LaHfCu2 (P4/mmm, No. 123) (keeping the LaHfRh2 lattice) was studied in HSE06, where its density of states within about 0.2 eV of the Fermi level equals 0.793 states/eV per atom and its mean Fermi velocity equals 4.734 10⁵ m/s. Within r²SCAN+D3(BJ)-ATM, BaPtZnAl2 (I4mm, No. 107) is found to have an energy of formation of -0.61 eV per atom. Within r²SCAN, ZnTlAlSeTe3 (P1, No. 1) is found to have an energy of formation of -0.48 eV per atom. TiTaAu (P4/nmm, No. 129) was studied in SevenNet-0 (machine-learned potential) (remark: without LO-TO splitting), where its top optical phonon equals 224 cm⁻¹. LaYRu2Co2B4 (C222) was studied in HSE06, where its density of states within about 0.4 eV of the Fermi level equals 0.177 states/eV per atom, its shear modulus (Hill average) equals 75.87 GPa, its Young's modulus (Hill average) equals 191.4 GPa, its highest zone-centre vibration of the computed cell equals 763.2 cm⁻¹, its energy of mixing from LaRuCoB2 and YRuCoB2 in the I-4m2 structure equals 12.23 meV/atom and its Poisson's ratio (Hill average) equals 0.261. Cs2ZrBr5Cl (Cm, No. 8) was studied in r²SCAN, where its density equals 4.088 g/cm³, its mean distance to the nearest neighbour equals 2.859 Å, its lattice constant a equals 13.21 Å, its lattice constant b equals 7.666 Å, its lattice constant c equals 6.356 Å and its β of the conventional cell equals 90.00 °. Within r²SCAN, TiIr2In (P4/mmm) is found to have a volume of 15.8 Å³ per atom. LaNiAl4Ge2 (R-3m) (+1% biaxial strain in the (0001) plane) was studied in r²SCAN, where its lowest optical phonon at the zone centre (negative if imaginary) equals 80.95 cm⁻¹. Within GGA-PBEsol, Zr4N3 (Cmmm) is found to have a density of states within about 0.2 eV of the Fermi level of 0.381 states/eV per atom. Within r²SCAN, Ba2Mg3Ge (R-3m, No. 166) is found to have a volume of 30.1 Å³ per atom. Measurements on ScVO4 (I41/amd) find a volume of 11.72 Å³/atom (diffraction). Within r²SCAN, scandium vanadate (ScVO4) (Cmcm, No. 63) is found to have a volume of 13.1 Å³ per atom. NaY2AgSe4 (P2/m) was studied in PET-OMAD-S+D3(BJ) (machine-learned potential) (remark: without LO-TO splitting), where its top optical phonon equals 224 cm⁻¹. Within TASK, GaBP2 (P3m1, No. 156) is found to have a hole mass (harmonic mean over directions) of 0.322 m_e. Within vdW-DF2, YLuO2H2 (P-4m2, No. 115) is found to have a mean electron mass of 0.75 electron masses. SrSn2SbAs (C2/m, No. 12) was studied in optB88-vdW, where its energy of formation equals -0.51 eV per atom. Within GGA-PBEsol, Li2ZnGeTe4 (I-4) is found to have a volume of 29.1 Å³ per atom. Na2AuPO4 (I-42m, No. 121) was studied in AM05, where its hole mass (harmonic mean over directions) equals 1.608 m_e. Mg2HgS3 (Cc, No. 9) was studied in r²SCAN, where its computed band gap equals 2.24 eV. Fe6InSi (P4/mmm, No. 123) was studied in GGA-PBEsol, where its energy of formation equals -0.08 eV per atom. Within HSE06, BaYCuS3 (Cmcm, No. 63) ([001], [010] shear strain component = +1.12%) is found to have a computed smallest direct gap of 2.406 eV, an energy relative to the unstrained cell of 0.083 meV/atom and a shear stress of 0.105 GPa. V4Ni (C2/m, No. 12) (-3% isotropic strain within the (001) plane) was studied in MEAM (force field), where its energy relative to the unstrained cell equals 23.20 meV/atom and its mean in-plane stress, positive in tension equals -9.622 GPa. La3In2 (Immm, No. 71) was studied in r²SCAN+SOC, where its density of states within about 0.2 eV of the Fermi level equals 0.781 states/eV per atom. titanium dioxide (TiO2) (Pna21, No. 33) was studied in GGA-PBEsol, where its longest distance from O to its first shell of neighbours equals 1.804 Å. Within GGA-PBEsol, Ti2V2W3 (R-3m) is found to have a lowest optical phonon at the zone centre (negative if imaginary) of 113.9 cm⁻¹, a resistivity from phonons at 300 K (in the basal plane) of 26.80 μΩ cm, a resistivity from phonons at 300 K (along c) of 27.16 μΩ cm, an electron-phonon coupling constant λ of 0.772 and an electrons' mean free path at 300 K of 2.501 nm. Within GGA-PBEsol, Sr3PbS4 (Pm-3m, No. 221) is found to have a longitudinal speed of sound in a polycrystal of 4.580 km/s, a transverse speed of sound in a polycrystal of 2.630 km/s and an elastic Debye temperature of 292.1 K. Within r²SCAN, Be2ZnSe3 (Cc) (+1.2% biaxial strain in the (001) plane) is found to have a longest distance from Be to its first shell of neighbours of 2.291 Å and a strain normal to the (001) plane of -0.550 %. GdGa3O6 (R3) was studied in PBEsol+U (remark: doubtful: it includes the strain energy of another functional's geometry), where its energy of mixing from Ga2O3 and Gd2O3 in the R-3c structure equals 46.98 meV/atom. NaLi2SeCl (I4mm) was studied in SCAN+rVV10, where its energy of formation equals -1.57 eV per atom. Within GGA-PBEsol, Ti2NbAu (Fm-3m, No. 225) is found to have a bulk modulus of 164 GPa. HfTiSi (P4/nmm, No. 129) (+0.8% uniaxial strain parallel to [110]) was studied in HSE06, where its density of states within about 0.2 eV of the Fermi level equals 0.605 states/eV per atom, its energy relative to the unstrained cell equals 0.614 meV/atom and its uniaxial stress, positive in tension equals 1.513 GPa. Within HSE06, Mg2CdHgSe4 (I-4) is found to have a density of 5.071 g/cm³, a mean distance to the nearest neighbour of 2.599 Å, a lattice constant a of 6.044 Å, a lattice constant c of 12.14 Å, a mean distance from Hg to its 4 nearest neighbours of 2.676 Å and a mean distance from Cd to its 4 nearest neighbours of 2.658 Å. Au3Al (P-6m2, No. 187) was studied in HSE06, where its density of states within about 0.2 eV of the Fermi level equals 0.195 states/eV per atom and its mean Fermi velocity equals 10.18 10⁵ m/s.